{"compound": "BaHI", "space_group": "No. 129", "method": "GW (G₀W₀@LDA)", "calculated VBM–CBM gap [eV]": 3.80}
{"compound": "MgZn4O5", "space_group": "Cm", "system": "+1% biaxial strain in the (100) plane, other dimensions held", "method": "rigid-ion Morse (force field)", "strain-induced change in total energy [meV per atom]": 2.321, "direction-averaged in-plane stress σip (positive for tension) [GPa]": 3.095}
{"compound": "ZnBeSeTe", "space_group": "P3m1", "method": "WC", "calculated VBM–CBM gap [eV]": 1.18}
{"compound": "cubic Ba₂BiTaO₆", "system": "+0.75% uniaxial strain along [001]", "method": "PBEsol", "calculated VBM–CBM gap [eV]": 2.64, "experimental value": "Ba2BiTaO6 (R-3): band gap 3.2 eV (film, 40 nm, optical absorption)"}